Simulation summary

crystal & space group & system & theory & volume [Å³ per atom] & expt. \\
\hline
AlB2-type yttrium diboride & P6/mmm & +0.8% (0001) biaxial strain & PET-OMat-S (machine-learned potential) & 12.2 & unstrained YB2 (P6/mmm): volume = 12.12 Å³/atom (diffraction) \\